Simulation summary

Calculations on hexagonal zinc telluride (space group #186) with CHGNet 0.3.0 (machine-learned potential) yield a volume of 30 Å³ per atom. In the lab, it shows a volume of 27.59 Å³/atom (diffraction).

Calculations on Sc2Ge2Se7 (space group C2/m) with PBEsol yield an elastic Debye temperature of 223.4 K.

With vdW-DF2, we obtain for AlScIn2N4 (space group #8) a calculated band gap of 1.6 eV.

Calculations on Ge2S3Te (space group #6) with r2SCAN+D3(BJ) yield a mean distance from the Ge site to its first shell of neighbours of 2.453 Å.

Calculations on tetragonal hafnium dihydride with HSE06 yield a calculated band gap of 0.0 eV.

With PBEsol, we obtain for Na2CaGeCl6 (space group #146) (at 2 GPa) (remark: without LO-TO splitting) a highest zone-center phonon of 255 cm⁻¹.

With PET-MAD-S 1.6 (machine-learned potential), we obtain for Mg3CuAl3Ge2 (space group P-62m) a lowest optical phonon at the zone centre (negative if imaginary) of 106.8 cm⁻¹.

Calculations on zinc-blende cadmium selenide (-3% biaxial strain in the (110) plane) with HSE06 yield a calculated smallest direct gap of 1.415 eV, an energy relative to the unstrained cell of 12.71 meV/atom and a mean in-plane stress, positive in tension of -2.319 GPa. As measured, unstrained CdSe (zincblende, F-43m) has a band gap of 1.7 eV (300 K).